Simulation summary

Al6C3N2 in R-3m was studied in HSE06 (remark: doubtful), where its calculated largest energy gap near the Fermi level equals 0.373 eV.
Lutetium substituting for calcium in scheelite-type calcium molybdenum oxide in I41/a, tetragonal (with 12.5% lutetium) was studied in r2SCAN, where its calculated largest energy gap near the Fermi level equals 3.408 eV and its calculated occupied-unoccupied gap equals 0.000 eV. Experimentally, undoped CaMoO4 (tetragonal scheelite, I41/a) has a band gap of 4.5 eV (single crystal, optical absorption).
Yttrium substituting for strontium (site 2 of 2) in RaSr3S4 (radium strontium sulfide) in Cmmm, orthorhombic (with 8.33% yttrium) was studied in GAM, where its calculated largest energy gap near the Fermi level equals 2.547 eV and its calculated occupied-unoccupied gap equals 0.000 eV.
alpha-germanium(II) selenide in Pnma, orthorhombic was studied in HSE06, where its calculated largest energy gap near the Fermi level equals 1.432 eV and its calculated occupied-unoccupied gap equals 1.432 eV. Experimentally, it has a band gap of 1.16 eV (orthorhombic).
BaNiO3 in P63mc was studied in HSE06, where its calculated largest energy gap near the Fermi level equals 3.343 eV and its calculated occupied-unoccupied gap equals 3.343 eV.
Within DD-RSH-CAM, BaWO4 (barium tungsten oxide) in C2/c, monoclinic is found to have a calculated largest energy gap near the Fermi level of 8.405 eV and a calculated occupied-unoccupied gap of 8.405 eV.
BeZn2STe2 in P63mc, hexagonal was studied in PBEsol+D3(BJ), where its calculated largest energy gap near the Fermi level equals 0.495 eV and its calculated occupied-unoccupied gap equals 0.495 eV.
Re3Cl8F in C2/m, monoclinic (middle dopant–dopant configuration) was studied in GW (G0W0 from r²SCAN) (remark: doubtful: the cell may not be fully relaxed), where its calculated largest energy gap near the Fermi level equals 2.072 eV and its calculated occupied-unoccupied gap equals 2.072 eV.
Indium substituting for mercury in HgN2 (mercury nitride) in C2/m, monoclinic (1-in-12 replacement) was studied in HSE06, where its calculated largest energy gap near the Fermi level equals 0.527 eV and its calculated occupied-unoccupied gap equals 0.000 eV.
Within r2SCAN, bismuth substituting for selenium in a sheet of ordered SnS1.5Se0.5 (1-in-6 replacement) is found to have a calculated largest energy gap near the Fermi level of 0.414 eV and a calculated occupied-unoccupied gap of 0.414 eV.
Within HSE06, gallium substituting for mercury (site 2 of 3) in Hg3Zn3Se2Te4 in Pmm2, orthorhombic (1-in-6 replacement) is found to have a calculated largest energy gap near the Fermi level of 0.444 eV and a calculated occupied-unoccupied gap of 0.000 eV.
Within HSE06, K3AuSe2 in R-3c is found to have a calculated largest energy gap near the Fermi level of 3.013 eV and a calculated occupied-unoccupied gap of 3.013 eV.